When Mo2WSi6 in C222 is calculated with GGA-PBEsol (remark: without LO-TO splitting), the highest zone-center phonon frequency is 421 cm⁻¹.
When Ta2MoPt in Fm-3m is calculated with GGA-PBEsol (remark: without LO-TO splitting), the highest zone-center phonon frequency is 213 cm⁻¹.
We ran HSE on LaAuIn2Si in Imm2 (remark: without LO-TO splitting) and found that its highest zone-center phonon frequency is 330 cm⁻¹.
We ran GGA-PBEsol on Nb2Mo3 in R-3m (remark: without LO-TO splitting) and found that its highest zone-center phonon frequency is 248 cm⁻¹.
We ran rVV10 on InGaTe3 in Cmc21 (+4.5% uniaxial deformation along [100], cell otherwise fixed) (remark: without LO-TO splitting) and found that its highest zone-center phonon frequency is 206 cm⁻¹.
We ran r²SCAN+D3(BJ)-ATM on Li2O in Fm-3m (+2.4% biaxial strain parallel to (110)) (remark: without LO-TO splitting) and found that its highest zone-center phonon frequency is 547 cm⁻¹. As measured, unstrained Li2O (antifluorite, Fm-3m) has a highest zone-centre phonon of 520 cm⁻¹ (powder, Raman spectroscopy).
When rock-salt NaF in Fm-3m is calculated with GGA-PBEsol (remark: without LO-TO splitting), the highest zone-center phonon frequency is 243 cm⁻¹. In experiments on NaF (Fm-3m), the highest zone-centre phonon is 250.5 cm⁻¹.
We ran r²SCAN on Cu2HgBr2I2 in P1 (remark: without LO-TO splitting) and found that its highest zone-center phonon frequency is 155 cm⁻¹.
When Ca3CdO4 in Pmmm (-0.5% biaxial strain parallel to (001)) is calculated with GGA-PBEsol (remark: without LO-TO splitting), the highest zone-center phonon frequency is 455 cm⁻¹.
When Ruddlesden-Popper Sr2TiO4 ([110], [001] shear strain component = +2.4%) is calculated with r²SCAN (remark: without LO-TO splitting), the highest zone-center phonon frequency is 565 cm⁻¹. Experiment gives unstrained Sr2TiO4 (I4/mmm) a highest zone-centre phonon of 578 cm⁻¹ (powder, Raman).
When ordered ZnS0.2Se0.8 in I-4m2 is calculated with GGA-PBEsol (remark: without LO-TO splitting), the highest zone-center phonon frequency is 299 cm⁻¹.
When Hf2NbBi in P4/mmm (using the Hf2NbSb cell parameters) is calculated with PET-OMat-S (machine-learned potential) (remark: without LO-TO splitting), the highest zone-center phonon frequency is 200 cm⁻¹.
When YbCo2 in Fd-3m is calculated with SevenNet-0 (machine-learned potential) (remark: without LO-TO splitting), the highest zone-center phonon frequency is 199 cm⁻¹.
When NaGaSnO4 in I-4 is calculated with DFT-LDA (remark: doubtful: it relaxed to a cell whose proportions differ from the given one's by over 8%; without LO-TO splitting), the highest zone-center phonon frequency is 726 cm⁻¹.
We ran HSEsol on Ni3Cu2Ge in Cmmm (remark: without LO-TO splitting) and found that its highest zone-center phonon frequency is 282 cm⁻¹.
When In4N3As in Pm (using the In4N3P cell parameters) is calculated with r²SCAN (remark: without LO-TO splitting), the highest zone-center phonon frequency is 557 cm⁻¹.
We ran HSE on ordered Mg0.4Hg0.4Zn0.2S in R3m (-2.25% (11-20) biaxial strain, out-of-plane dimension fixed) (remark: without LO-TO splitting) and found that its highest zone-center phonon frequency is 415 cm⁻¹.
We ran r²SCAN on TiNiRu5 in P4/mmm (remark: without LO-TO splitting) and found that its highest zone-center phonon frequency is 300 cm⁻¹.
When CrFeCoPb in F-43m is calculated with r²SCAN (remark: doubtful: the cells may be in different spin or electronic states, so their differences needn't come from the stated change; without LO-TO splitting), the highest zone-center phonon frequency is 220 cm⁻¹.
When GaAsS3Se in P1 is calculated with GGA-PBEsol (remark: without LO-TO splitting), the highest zone-center phonon frequency is 389 cm⁻¹.
We ran HSE on Mn3Ge in Fm-3m (remark: without LO-TO splitting) and found that its highest zone-center phonon frequency is 212 cm⁻¹.
We ran GGA-PBEsol on LiCuTe in F-43m (remark: without LO-TO splitting) and found that its highest zone-center phonon frequency is 315 cm⁻¹.
When RbBa2TaO5 in Immm is calculated with r²SCAN (remark: without LO-TO splitting), the highest zone-center phonon frequency is 682 cm⁻¹.
When Ge2N2O in Cmc21 (+1.6% biaxial strain in the (001) plane, other dimensions held) is calculated with r²SCAN (remark: without LO-TO splitting), the highest zone-center phonon frequency is 901 cm⁻¹.